Calculated properties

| Formula | Symmetry | System | Method | Average volume per atom [A^3/atom] | observed |
|---|---|---|---|---|---|
| monoclinic ordered NiGe$_{0.5}$Si$_{0.5}$ | P2$_1$/m | -1% isotropic strain within the (001) plane | PET-OMAD-S (machine-learned potential) | 12.4 | - |
| Ta2Ni5Pd5 | Pmmm | -3% uniaxial strain along [010] | PET-OMat-S (machine-learned potential) | 13.7 | - |
| tetragonal Co$_5$MnPt$_4$ | P4/m | - | SevenNet-0 (machine-learned potential) | 13.0 | - |
| orthorhombic O$_2$V | Cmcm | +2.25% isotropic strain within the (001) plane | PET-OMat-S (machine-learned potential) | 12.9 | unstrained O2V (P21/c): volume 9.79 Å³/atom (diffraction) |
| chalcopyrite ZnSnP2 | I-42d | -2% biaxial strain in the (001) plane | PBEsol | 21.8 | - |
| La2AlSi2 | Immm | - | HSE06 | 23.4 | - |
| trigonal ordered Hg$_{0.25}$Zn$_{0.75}$Se$_{0.75}$Te$_{0.25}$ | P3m1 | - | PBEsol | 25.2 | - |
| C6F6 | P21/c | - | HSE06+D3 | 12.4 | C6F6 (I41/a): volume 12.62 Å³/atom (125 K, diffraction) |
| trigonal AcCoO$_6$Ru | P312 | - | r²SCAN | 13.1 | - |
| rhombohedral Ni$_2$Se$_3$ | R$\bar{3}$ | - | r²SCAN | 17.4 | - |
| C4H14Br2CoN2O6 | P21/c | - | HSE06 | 11.9 | - |
| tetragonal AlMg$_3$Pd$_4$ | I4/mmm | - | SG4 | 15.1 | - |
| monoclinic BiS$_4$Tl$_2$Y | P2/m | - | PBEsol | 25.7 | - |
| monoclinic MnS$_4$Sn | P2/m | collinear AFM, moments changing sign from one (001) plane to the next | rev-vdW-DF2 | 20.0 | - |
| Ba2Ca2SbBiS | I4mm | - | SOGGA | 34.4 | - |
| tetragonal OPt$_2$Se | P4/mmm | - | MACE-MPA-0 (machine-learned potential) | 15.5 | - |
| trigonal ordered Ga$_{0.875}$Al$_{0.125}$Te$_{0.375}$Se$_{0.625}$ | P3m1 | -1.5% isotropic strain within the (0001) plane | r2SCAN+D3(BJ) | 26.1 | - |
| orthorhombic Si$_2$W | Pnma | - | PBEsol | 14.0 | Si2W (I4/mmm): volume 13.48 Å³/atom (diffraction) |
| hexagonal C$_2$InMgTa$_4$ | P$\bar{6}$m2 | - | r²SCAN | 15.6 | - |
| rhombohedral Fe$_3$NiSi$_4$ | R3 | at p = 7.5 GPa | GAM | 10.2 | - |
| TiSe5 | Cmcm | - | r2SCAN+rVV10 | 24.4 | - |
| Ca2Ni6Cu3Ag | Imm2 | +0.75% uniaxial strain along [001] | r²SCAN | 14.4 | - |
| Sc2GeO4 | R-3m | at 4.5 GPa | PBEsol | 12.1 | - |
| tetragonal CrNb$_8$ | I4/mmm | - | PET-OMat-S (machine-learned potential) | 17.6 | - |
| tetragonal CuRuTi$_6$ | I4/mmm | - | PBEsol | 15.2 | - |
| hexagonal SnV | P6/mmm | +1% isotropic strain within the (10$\bar{1}$0) plane | SevenNet-l3i5 (machine-learned potential) | 20.1 | - |
| α-B$_2$Mo | P6/mmm | uniaxial strain ∥ [1$\bar{1}$00]: +0.5% | HSE06 | 8.6 | unstrained B2Mo (P6/mmm): volume 8.27 Å³/atom (diffraction) |
| orthorhombic C$_4$Ge$_2$Pb$_3$Sn$_3$ | Pmm2 | - | r²SCAN | 21.3 | - |
| trigonal Br$_4$I$_2$Sn$_3$ | P$\bar{3}$m1 | +2% isotropic strain within the (0001) plane | r2SCAN+rVV10 | 36.7 | - |
| orthorhombic ordered Hf$_{0.5}$Ti$_{0.5}$GeO$_4$ | Imm2 | - | BEEF-vdW | 10.8 | - |
| monoclinic Ge$_2$HfSi$_2$Ta$_3$ | Pm | - | rev-vdW-DF2 | 16.5 | - |
| tetragonal Fe$_5$NiPt$_4$ | P4/mmm | - | HSEsol | 13.4 | - |